{"compound": "InN₄ScY₂", "space_group": "Pmmm, orthorhombic", "method": "PBE", "computed widest gap near the Fermi level [eV]": 0.660, "computed gap between filled and empty levels [eV]": 0.660}
{"compound": "rammelsbergite (NiAs2)", "space_group": "Pnnm", "experimental value": "volume = 16.29 Å³/atom (diffraction)", "method": "MACE-MPA-0 (machine-learned potential)", "volume [Å³/atom]": 16.6}
{"compound": "As₂Fe", "space_group": "Pnnm, orthorhombic", "system": "(010)-oriented surface, 11.7-Å-thick slab", "method": "rSCAN", "remark": "doubtful", "ionization potential [eV]": 5.13}
{"compound": "MoN₃W₂", "space_group": "R32, rhombohedral", "method": "PBEsol", "density of states within about 0.4 eV of the Fermi level [states/eV per atom]": 0.534}
{"compound": "B2 IrAl", "space_group": "Pm-3m", "method": "PBE", "remark": "doubtful", "density of states within about 0.4 eV of the Fermi level [states/eV per atom]": 0.246}
{"compound": "CoPdSi₂", "space_group": "P2₁, monoclinic", "system": "(001)-oriented surface, 13.8-Å-thick slab", "method": "PBEsol", "computed band gap [eV]": 0.00}
{"compound": "O₄TaTi", "space_group": "Cmmm, orthorhombic", "system": "(010)-oriented surface, 3.4-Å-thick slab", "method": "PBE", "electron affinity [eV]": 5.26}
{"compound": "O₄SZn", "space_group": "I-4, tetragonal", "system": "(100)-oriented surface, 10.0-Å-thick slab", "method": "HSE06@PBE", "ionization potential [eV]": 9.72}
{"compound": "B31 NiSi", "system": "(100)-oriented surface, 10.2-Å-thick slab", "method": "PBEsol", "density of states within about 0.2 eV of the Fermi level [states/eV per atom]": 0.431}
{"compound": "NiPtSi₂Ti₂", "space_group": "Pmn2₁, orthorhombic", "method": "PET-OMat-S (machine-learned potential)", "volume [Å³/atom]": 14.1}
{"compound": "Ge₁₁Si", "space_group": "P3m1, trigonal", "system": "neutral copper interstitial, supercell of 36 atoms, under germanium-rich conditions", "method": "PBE", "remark": "doubtful: it includes the strain energy of another functional's geometry", "formation energy [eV]": 1.67}
{"compound": "Co3NiSiGe", "space_group": "Pm", "method": "SevenNet-0 (machine-learned potential)", "bulk modulus [GPa]": 174}
{"compound": "wurtzite GaSb", "space_group": "P6₃mc, hexagonal", "system": "(11-20)-oriented surface, 8.6-Å-thick slab", "experimental value": "GaSb (cubic, F-43m): electron affinity = 4.06 eV (300 K)", "method": "HSE06", "electron affinity [eV]": 3.65}
{"compound": "rhombohedral Br₃CsGe", "space_group": "R3m, rhombohedral", "system": "(11-20)-oriented surface, 16.0-Å-thick slab", "method": "PBE0@PBE", "computed smallest direct gap [eV]": 3.456}
{"compound": "VFeSb", "space_group": "F-43m", "system": "neutral Sb vacancy, 24-atom cell", "method": "PBEsol", "mean outward shift of the defect site's first shell of neighbours [Å]": -0.122, "largest shift of a host atom [Å]": 0.122}
{"compound": "SnC", "space_group": "P63mc", "system": "N substituting for C (site 2 of 3), 1 in 18", "method": "r2SCAN", "remark": "doubtful: the moment doesn't fit the electron count, so bands are partly filled on this k-mesh", "computed widest gap near the Fermi level [eV]": 0.519, "computed gap between filled and empty levels [eV]": 0.000}
{"compound": "C₂TiW", "space_group": "R-3m, rhombohedral", "system": "(11-20)-oriented surface, 7.6-Å-thick slab", "method": "LDA", "work function [eV]": 4.44}
{"compound": "rutile O₂V", "space_group": "P4₂/mnm, tetragonal", "system": "(100)-oriented surface, 4.5-Å-thick slab", "method": "LDA", "surface energy [J/m2]": 1.28}
{"compound": "GeSSnTe", "space_group": "R3m, rhombohedral", "method": "PBE", "volume [Å³/atom]": 27.0}
{"compound": "B₂Na₄O₅", "space_group": "C2/c, monoclinic", "method": "PBE", "remark": "doubtful", "hole mass (harmonic mean over directions) [m_e]": 7.477}
{"compound": "As₂In₆P₃Sb", "space_group": "Cm, monoclinic", "method": "PBE", "remark": "doubtful: the cell and its end members may not have kept one structure", "energy of mixing from In3AsSb2 and In3AsP2 in the Cmc21 structure [meV/atom]": 30.39}
{"compound": "AuO₄Sb", "space_group": "C2/c, monoclinic", "method": "PBE", "remark": "doubtful", "electron effective mass [m_e]": 0.88}
{"compound": "Ge₂N₄Si", "space_group": "Imma, orthorhombic", "method": "PBE+D3(BJ)", "remark": "doubtful: it includes the strain energy of another functional's geometry", "energy of mixing from Si3N4 and Ge3N4 in the Fd-3m structure [meV/atom]": -8.030}
{"compound": "CHf₄P₄", "space_group": "I4/mmm, tetragonal", "method": "PBEsol", "volume [Å³/atom]": 23.3}
{"compound": "Tl2FeGeTe4", "space_group": "I-42m", "system": "(100) surface, 4.1 Å film", "method": "PBEsol", "mean distance to the nearest neighbour [Å]": 2.797, "distance between the film's outermost nuclei [Å]": 2.677, "shortest distance between two atoms [Å]": 2.572}
{"compound": "alpha-OSn", "system": "(001) biaxial strain, ε_∥ = -0.75%", "method": "PBEsol+D3(BJ)", "density of states within about 0.4 eV of the Fermi level [states/eV per atom]": 0.054}
{"compound": "orthorhombic MgN₂Si", "method": "PBE", "volume [Å³/atom]": 10.9}
{"compound": "AsPSiZn", "space_group": "Cc, monoclinic", "system": "(010)-oriented surface, 11.6-Å-thick slab", "method": "r2SCAN", "mean distance to the nearest neighbour [Å]": 2.296, "distance between the film's outermost nuclei [Å]": 10.57, "shortest distance between two atoms [Å]": 2.220}
{"compound": "MoO₈V₂", "space_group": "Cm, monoclinic", "system": "ultrathin sheet, 2 layers thick", "method": "rVV10", "remark": "doubtful", "electron affinity [eV]": 7.86}
{"compound": "CoGa₄Th", "space_group": "Cmcm, orthorhombic", "method": "r2SCAN", "density of states within about 0.4 eV of the Fermi level [states/eV per atom]": 0.384}
{"compound": "rutile O₂Sn", "system": "(100)-oriented surface, 4.8-Å-thick slab", "experimental value": "bulk O2Sn (P42/mnm): band gap = 3.5 eV (approximate)", "method": "r2SCAN", "computed smallest direct gap [eV]": 2.462}
{"compound": "O₃Y₂", "space_group": "Pbcn, orthorhombic", "experimental value": "O3Y2 (Ia-3): formation enthalpy = -440 kcal/mol (298 K)", "method": "PBEsol", "formation energy [eV/atom]": -3.59}